Co2 Ge1 Ni2 Si3 [Pm] was studied in SevenNet-0 (machine-learned potential), where its atomic volume equals 12.3 Å^3/atom. Within PBE+D3(BJ), Ga5 S2 Te3 [I4/mmm] (at a pressure of 2 GPa) is found to have an atomic volume of 21.5 Å^3/atom. Measurements on unstrained Ga4 Ti5 (P63/mcm) find a volume of 16.21 Å³/atom (diffraction). Within PBEsol, Ga4 Ti5 [P6₃/mcm] (+2% [0001] uniaxial strain) is found to have an atomic volume of 15.8 Å^3/atom. InGa3P4 [R3m] was studied in SevenNet-0 (machine-learned potential), where its atomic volume equals 22.2 Å^3/atom. As2 Ga3 In1 Sb2 [Pm] was studied in CHGNet 0.3.0+D3(BJ) (machine-learned potential), where its atomic volume equals 26.8 Å^3/atom. In the lab, Au (Fm-3m) shows a volume of 16.96 Å³/atom (diffraction). gold (Au) [I4/mmm] was studied in PBEsol, where its atomic volume equals 17.4 Å^3/atom. Experiment gives GaAs (F-43m) a volume of 22.59 Å³/atom (diffraction). zinc-blende GaAs [F-43m] was studied in PBEsol, where its atomic volume equals 22.7 Å^3/atom. Within PBE, Al3 Rh1 [Pm-3m] is found to have an atomic volume of 14.5 Å^3/atom. Within PBEsol, Al1 In1 O4 Zn1 [R3m] is found to have an atomic volume of 11.2 Å^3/atom. Within rigid-ion Morse (force field), Ge1 O8 Sn3 [Cmmm] (+2% [010] uniaxial strain) is found to have an atomic volume of 11.4 Å^3/atom. Within RPBE, Al3 In1 [I4/mmm] (-1% equibiaxial strain in (001)) (remark: doubtful: the k-mesh, or the interpolation on it, may be too coarse) is found to have an atomic volume of 19.5 Å^3/atom. As measured, CaSnO3 (Pm-3m) has a volume of 10.97 Å³/atom (diffraction). cubic perovskite calcium metastannate was studied in PBE, where its atomic volume equals 13.5 Å^3/atom. As measured, BaTiO3 (P4mm) has a volume of 12.86 Å³/atom (diffraction). Within MACE-MPA-0+D3(BJ) (machine-learned potential), tetragonal BaTiO3 [P4mm] is found to have an atomic volume of 13.0 Å^3/atom. In experiments on Sb (R-3m), the volume is 30.21 Å³/atom (299 K, diffraction). Sb [P4/mmm] was studied in RPBE, where its atomic volume equals 31.4 Å^3/atom. Within r²SCAN, Pt1 Ru3 Si5 Ti1 [P4mm] is found to have an atomic volume of 13.2 Å^3/atom. Within PET-OMAD-S (machine-learned potential), La1 N4 Sc3 [Cmmm] (Imma configuration, 42% heteroatomic pairs) is found to have an atomic volume of 12.9 Å^3/atom.